Calculated properties

1. TaMo3Se8 (Imm2), -0.5% biaxial strain in the (010) plane: GFN1-xTB (tight binding) density of states within about 0.4 eV of the Fermi level 0.308 states/eV per atom, energy relative to the unstrained cell 0.478 meV/atom, mean in-plane stress, positive in tension -0.834 GPa
2. Ti3CN2 (Immm): DFT (r2SCAN) lattice constant a 3.017 Å, lattice constant b 4.261 Å, lattice constant c 9.079 Å, density 5.224 g/cm³, mean distance to the nearest neighbour 2.124 Å, shortest distance from C to its first shell of neighbours 2.118 Å
3. Ti2CrB2 (P4/mbm): DFT (r2SCAN) formation energy -0.7 eV/atom
4. Pd4Se3S5 (R3): DFT-PBE volume 19 Å³/atom
5. ZnSiN2 (zinc silicon nitride) (P3m1), +3.6% biaxial strain in the (0001) plane: PBE+D3 volume 11 Å³/atom
6. Ba2SrTi3O9 (Cm): rSCAN hole mass (harmonic mean over directions) 1.221 m_e
7. HfSiO4 (hafnium silicate) (Cmmm), -1.2% biaxial strain in the (001) plane: DFT-PBE (remark: without LO-TO splitting) highest zone-center phonon frequency 854 cm-1; vs experiment: unstrained HfSiO4 (I41/amd): highest zone-centre phonon = 1018 cm⁻¹ (Raman spectroscopy)
8. Ni2PCl (P3m1): revTPSS net magnetic moment 0.2 μB/atom